Simulation summary

Calculations on MnHg3Se4 (space group P-43m) with DFT (PBEsol) yield a theoretical band gap of 0.00 eV.

With HISS, we obtain for rhombohedral Ti₂CoPtSi₂ (space group R3m) (lattice fixed to that of Ti₂CoNiSi₂) a theoretical band gap of 0.00 eV.

Calculations on Ga4AlAsP4 (space group Imm2) (+2.25% shear strain between [100] and [010]) with AM05 yield a theoretical band gap of 1.40 eV.

Calculations on trigonal Ag₈CuBi₃ (space group P3m1) with HSE06 hybrid DFT yield a theoretical band gap of 0.00 eV.

With HSE06+D3(BJ), we obtain for rhombohedral Sb₃Se₄ (space group R3̄m) (-3.6% uniaxial strain parallel to [112̄0]) a theoretical band gap of 0.00 eV.

With HSE06 hybrid DFT, we obtain for LaCoGe (space group P4/nmm) (-2.25% biaxial strain in the (001) plane, other dimensions held) a theoretical band gap of 0.00 eV.

With DFT (PBEsol), we obtain for tetragonal VCrFe₄Pt₁₈ (space group I4/mmm) (remark: not the ground state) a theoretical band gap of 0.00 eV.

Calculations on orthorhombic LaCoSi₂ (space group Cmcm) (lattice fixed to that of LaCoGe₂) with DFT (PBEsol) yield a theoretical band gap of 0.00 eV.

With PBEsol+DMFT, we obtain for tetragonal Mn₂Mo₃Pt₂Ni₃ (space group P4/mmm) (-2% isotropic strain within the (110) plane) a theoretical band gap of 0.00 eV.

With BEEF-vdW, we obtain for rhombohedral SnCd₄Se₄Te (space group R3m) ((0001) biaxial strain, ε∥ = +2.4%, ε⊥ = 0) a theoretical band gap of 0.00 eV.

In experiments on Y3GaO6 (Cmc21), the band gap is 5.49 eV (powder, UV-visible absorption). Calculations on orthorhombic Y₃GaO₆ (space group Cmc2₁) with LMBJ yield a theoretical band gap of 6.16 eV.

When ZrRuSi (Fe2P type, P-62m) is measured, the band gap is 0 eV (a metal, no gap). Calculations on orthorhombic ZrRuSi (space group Imm2) with r2SCAN meta-GGA yield a theoretical band gap of 0.00 eV.

Calculations on Ag2CuAu9 (space group C2/m) with HISS yield a theoretical band gap of 0.00 eV.

Calculations on Mg4Pd3In (space group P4/mmm) with HSE06 hybrid DFT yield a theoretical band gap of 0.00 eV.

Calculations on rhombohedral GaAl₄PSb₄ (space group R3m) with HLE16 yield a theoretical band gap of 0.61 eV.

Calculations on tetragonal Pt₂Si (space group I4/mmm) ([110] axis strained by +2%, remaining dimensions unchanged) with r2SCAN meta-GGA yield a theoretical band gap of 0.00 eV.

As measured, unstrained Al4SiC4 (hexagonal, P63mc) has a band gap of 2.4 eV (single crystal, UV-Vis-NIR transmittance). Calculations on hexagonal Al₄SiC₄ ([0001] axis strained by +2%, remaining dimensions unchanged) with r2SCAN meta-GGA yield a theoretical band gap of 1.41 eV.

With B1WC, we obtain for monoclinic SrZrTi₂O₇ (space group C2) (lattice fixed to that of CaZrTi₂O₇) a theoretical band gap of 5.31 eV.

Calculations on rhombohedral Sn₄TeS₇ (space group R3m) with HSE06 hybrid DFT yield a theoretical band gap of 0.66 eV.

Calculations on tetragonal ThCuPO (space group P4/nmm) ((110) biaxial strain, ε∥ = +2%, ε⊥ = 0) with HSE06 hybrid DFT yield a theoretical band gap of 0.00 eV.

Calculations on monoclinic Fe₂Pt₃Pd₇ (space group C2/m) (shear strain of +1.8% between the [010] and [100] directions) with HSE12s yield a theoretical band gap of 0.00 eV.

With HSE06 hybrid DFT, we obtain for tetragonal AgAu₂Sb (space group P4/mmm) (lattice fixed to that of InAu₂Sb) a theoretical band gap of 0.00 eV.

Calculations on rhombohedral YSiO (space group R3̄m) with GW (G0W0 from r2SCAN) yield a theoretical band gap of 1.23 eV.

Calculations on ZnAuSb (space group P63mc) (+3% biaxial strain in the (0001) plane) with DFT (PBEsol) yield a theoretical band gap of 0.00 eV.